DFT (PBEsol) predicts that yttrium silver telluride (YAgTe2) [P-3m1] has a mean atomic volume of 27.3 Å³ per atom. PBEsol+DMFT gives Mn2Fe3 intermetallic [Fmmm] (at 12 GPa) a highest long-lived on-site d-electron moment in the paramagnetic (PM) phase of 1.492 μ_B, a largest instantaneous d-electron local moment of 2.201 μ_B and a ratio of the quasiparticle effective mass to the band mass of 3.227. DFT-LDA predicts that strontium palladium lithium nitride (Sr2PdLiN) [P4/mmm] has a formation energy from the elements of -0.60 eV atom⁻¹. DFT-LDA predicts that sodium aluminum gallium sulfide (Na2AlGaS4) [I-4] has a formation energy from the elements of -1.17 eV atom⁻¹. MACE-MPA-0 (machine-learned potential) predicts that MgZn2In2O6 [R3m] has a modulus of rigidity (Hill average) of 44.90 GPa, a VRH-averaged elastic modulus E of 119.8 GPa, an elastic stiffness constant C11 of 197.9 GPa, an elastic stiffness constant C12 of 123.0 GPa, an elastic stiffness constant C13 of 71.74 GPa and an elastic stiffness constant C33 of 173.0 GPa. hybrid DFT (HSE06) predicts that NaBrF2 [P63/mmc] (-1% uniaxial strain along [0001]) has a calculated minimum direct energy gap of 3.244 eV. DFT (r2SCAN) predicts that ZrMn2Ti3Nb3Au3 [Cmm2] has a net magnetic moment μ of 0.40 Bohr magnetons per atom. PBEsol+D3 predicts that BSi2P [I-42d] has a mean atomic volume of 15.2 Å³ per atom. PET-OMat-S (machine-learned potential) gives scandium indium aluminum nitride (Sc3In2Al2N7) [R-3m] a mean atomic volume of 11.1 Å³ per atom. Stillinger-Weber (force field) predicts that Zn4CdS2Te3 [R3m] ((10-10) biaxial strain, ε = +0.8%) has a wavenumber of the lowest-lying optical phonon at the Brillouin zone centre (negative if imaginary) of 38.94 1/cm. hybrid DFT (HSE06) gives L10 NiFe [P4/mmm] (+3.6% shear strain between [001] and [100]) a net magnetic moment μ of 2.06 Bohr magnetons per atom. In the lab, unstrained Fe0.5Ni0.5 (alloy, Fm-3m) shows a saturation moment per atom of 1.69 μB (experimental value quoted from Swartzendruber et al.). PBEsol+U+SOC predicts that thortveitite-type Co2As2O7 has a net magnetic moment μ of 0.54 Bohr magnetons per atom. DFT (PBEsol) gives V5Al intermetallic [Cmmm] a Debye characteristic temperature from elastic data of 468.2 K. PBE0 gives RuLaSrBaO6 [R3] (remark: not the ground state) a net magnetic moment μ of 0.30 Bohr magnetons per atom. DFT (PBEsol) gives CdAu2SiSe2Te2 [Fmm2] a mean atomic volume of 27.4 Å³ per atom. r2SCAN+D3(BJ)-ATM predicts that Ta2K3PO9 [P-3m1] has an effective mass of electrons of 0.59 m_0.